{"formula": "zinc oxide", "sg": "P3m1, #156", "case": "-1.2% [11-20] uniaxial strain", "experiment": "unstrained ZnO (P63mc): band gap 3.37 eV (powder, 10 K, photoluminescence)", "xc": "hybrid DFT (HSE06)", "calculated lowest direct bandgap [eV]": 2.397, "median photon energy hν for optical transitions [eV]": 10.16}
{"formula": "LaMnNP", "sg": "P4/nmm", "case": "spins ferromagnetic", "xc": "rev-vdW-DF2+SOC", "magnetization M [Bohr magnetons per atom]": 0.35}
{"formula": "Pt4GeS5", "sg": "R-3m", "xc": "PET-OMat-S (machine-learned potential)", "average volume per atom [Å³/atom]": 16.6}
{"formula": "HfZrW2Si4", "sg": "Pmmm, #47", "xc": "DFT (r2SCAN)", "D_calc [g/cm3]": 9.839, "mean distance to the closest neighbouring atom [angstrom]": 2.624, "cell length a [angstrom]": 3.496, "cell length b [angstrom]": 4.613, "c-axis length [angstrom]": 7.846, "average Zr-site bond length (4 nearest neighbors) [angstrom]": 2.639}